Computed values

[DFT-PBE] cubic Ni-Fe compound NiFe in Pm3̄m: average DOS within approximately ±0.2 eV of the Fermi level = 1.603 states/eV per atom, average Fermi velocity = 2.640 10⁵ m/s, spin polarization near the Fermi level = -79.19 %, maximum atom-resolved spin moment = 2.810 μB; vs expt.: Fe0.5Ni0.5 (alloy, Fm-3m): ordered moment = 2.54 μB (single crystal, for Fe, 300 K, disordered, neutron scattering)
[DFT-PBE] trigonal indium gold antimonide (InAuSb₂) in P3m1: average DOS within approximately ±0.2 eV of the Fermi level = 0.590 states/eV per atom, average Fermi velocity = 5.918 10⁵ m/s
[DFT-PBE] LaNi2P2 in I4/mmm, +2.4% shear strain between [110] and [001]: average DOS within approximately ±0.2 eV of the Fermi level = 0.390 states/eV per atom, E_strain = 2.762 meV/atom, stress in shear = 2.371 GPa
[DFT (LDA)] monoclinic Ni-Bi compound Ni₃Bi₄ in C2/m, +3% biaxial strain parallel to (001), zero out-of-plane strain: average DOS within approximately ±0.2 eV of the Fermi level = 0.557 states/eV per atom
[DFT-PBE] trigonal tin platinum selenide (SnPt₂Se₆) in P3̄m1: average DOS within approximately ±0.2 eV of the Fermi level = 0.169 states/eV per atom
[DFT-PBE] orthorhombic nickel monosilicide in Pmmn, biaxial ε∥ = -0.75%, (001) plane: average DOS within approximately ±0.2 eV of the Fermi level = 0.289 states/eV per atom, average Fermi velocity = 5.822 10⁵ m/s, E_strain = 1.334 meV/atom, average in-plane normal stress (+ tensile, − compressive) = -2.397 GPa
[PW91] SnSe in P63/mmc (remark: doubtful): average DOS within approximately ±0.2 eV of the Fermi level = 0.155 states/eV per atom
[DFT-r2SCAN] rhombohedral Ru-Ir compound RuIr in R3̄m: average DOS within approximately ±0.2 eV of the Fermi level = 0.861 states/eV per atom, average Fermi velocity = 7.445 10⁵ m/s
[DFT-PBEsol] tetragonal zinc indate in I4/mmm: average DOS within approximately ±0.2 eV of the Fermi level = 0.093 states/eV per atom
[DFT-PBE] orthorhombic PbSi₂C₂Sn in Imm2: average DOS within approximately ±0.2 eV of the Fermi level = 0.193 states/eV per atom
[PBE+D3(BJ)] NbWS4 in Cm, +2.4% uniaxial strain along [001]: average DOS within approximately ±0.2 eV of the Fermi level = 0.444 states/eV per atom, E_strain = 5.844 meV/atom, stress along the uniaxial loading direction (positive for tension) = 4.684 GPa
[LAK] NbMnPb in P-62m, on the lattice of NbMnGe: average DOS within approximately ±0.2 eV of the Fermi level = 0.595 states/eV per atom, spin polarization near the Fermi level = -30.29 %, maximum atom-resolved spin moment = 3.143 μB
[vdW-DF-cx] R8 Ge in R-3: average DOS within approximately ±0.2 eV of the Fermi level = 0.119 states/eV per atom
[DFT (LDA)] InBP2 in P-3m1: average DOS within approximately ±0.2 eV of the Fermi level = 0.345 states/eV per atom
[DFT-PBE] La2NiTiO6 in P4/mmm, at 6 GPa: average DOS within approximately ±0.2 eV of the Fermi level = 0.163 states/eV per atom, spin polarization near the Fermi level = 10.02 %, maximum atom-resolved spin moment = 0.523 μB; vs expt.: La2NiTiO6 (P21/c) at ambient pressure: ordered moment = 2.05 μB (for Ni, 1.5 K, neutron powder diffraction)
[rSCAN] tetragonal Ga-Ru compound Ga₂Ru in P4/mmm: average DOS within approximately ±0.2 eV of the Fermi level = 0.338 states/eV per atom, average Fermi velocity = 9.030 10⁵ m/s
[PBE+D3(BJ)] trigonal scandium vanadium chloride (ScVCl₆) in P3̄1m: average DOS within approximately ±0.2 eV of the Fermi level = 0.735 states/eV per atom, spin polarization near the Fermi level = 100 %, maximum atom-resolved spin moment = 1.627 μB
[MS2] LiAuTaBr6 in R3: average DOS within approximately ±0.2 eV of the Fermi level = 0.642 states/eV per atom
[SCC-DFTB (tight binding)] monoclinic elemental silver in C2/m, biaxial ε∥ = -2.4%, (001) plane: average DOS within approximately ±0.2 eV of the Fermi level = 0.338 states/eV per atom, average Fermi velocity = 11.72 10⁵ m/s, E_strain = 3.649 meV/atom, average in-plane normal stress (+ tensile, − compressive) = -1.206 GPa
[PW91] trigonal Ga-Cu compound Ga₂Cu in P3̄m1, at the lattice parameters of Al₂Cu: average DOS within approximately ±0.2 eV of the Fermi level = 0.276 states/eV per atom, average Fermi velocity = 10.59 10⁵ m/s
[DFT-PBE] monoclinic palladium nickel silicide (PdNiSi₂) in P2₁/m, biaxial ε∥ = +1.5%, (001) plane: average DOS within approximately ±0.2 eV of the Fermi level = 0.319 states/eV per atom, E_strain = 4.301 meV/atom, average in-plane normal stress (+ tensile, − compressive) = 3.301 GPa
[optB86b-vdW] V2SSe3 in P3m1, +2% biaxial strain in the (0001) plane, other dimensions held: average DOS within approximately ±0.2 eV of the Fermi level = 0.431 states/eV per atom, spin polarization near the Fermi level = -40.42 %, maximum atom-resolved spin moment = 0.873 μB
[SCAN] tetragonal tantalum niobium carbide (TaNbC₂) in P4/mmm: average DOS within approximately ±0.2 eV of the Fermi level = 0.317 states/eV per atom, average Fermi velocity = 9.032 10⁵ m/s
[GFN1-xTB (tight binding)] trigonal Ge₂SiC in P3m1, biaxial ε∥ = -1.5%, (0001) plane: average DOS within approximately ±0.2 eV of the Fermi level = 0.159 states/eV per atom, average Fermi velocity = 2.769 10⁵ m/s, E_strain = 4.303 meV/atom, average in-plane normal stress (+ tensile, − compressive) = -2.439 GPa